{"compound": "C40 CrSi2", "space_group": "P6222", "system": "-1% uniaxial strain along [0001]", "method": "SevenNet-l3i5 (machine-learned potential)", "cell volume per atom [Å³/atom]": 12, "experimental value": "unstrained CrSi2 (P6422): volume = 12.02 Å³/atom (diffraction)"}